Computed values

As measured, PdCu (Pm-3m) at ambient pressure has a volume of 13.34 Å³/atom (diffraction). Calculations on CsCl-type PdCu (at 5 GPa) with MEAM (force field) yield a volume of 12.4 Å³/atom.
Calculations on TiWTaAl (F-43m) with PBEsol yield a volume of 16.0 Å³/atom.
Experiment gives H2CdO2 (Cm) a volume of 9.85 Å³/atom (diffraction). Calculations on beta-H<sub>2</sub>CdO<sub>2</sub> with PBE+D3(BJ) yield a volume of 9.9 Å³/atom.
In the lab, ScAgSn (P-62m) shows a volume of 20.94 Å³/atom (293 K, diffraction). Calculations on ScAgSn (F-43m) with LDA yield a volume of 21.2 Å³/atom.
Calculations on HgZn<sub>2</sub>SeTe<sub>2</sub> (I-4m2) with PBEsol yield a volume of 28.0 Å³/atom.
Experimentally, MgAl2C2 (P-3m1) has a volume of 11.49 Å³/atom (298 K, diffraction). With PBE, we obtain for T2-MgAl<sub>2</sub>C<sub>2</sub> (P-3m1) a volume of 11.6 Å³/atom.
Measurements on unstrained ZnSe (F-43m) find a volume of 22.76 Å³/atom (diffraction). With AM05, we obtain for zinc-blende ZnSe (F-43m) (+0.75% biaxial strain in the (001) plane) a volume of 23.3 Å³/atom.
Measurements on NaF (Fm-3m) at ambient pressure find a volume of 12.44 Å³/atom (303 K, diffraction). Calculations on rock-salt sodium fluoride (at 4.5 GPa) with revPBE yield a volume of 12.5 Å³/atom.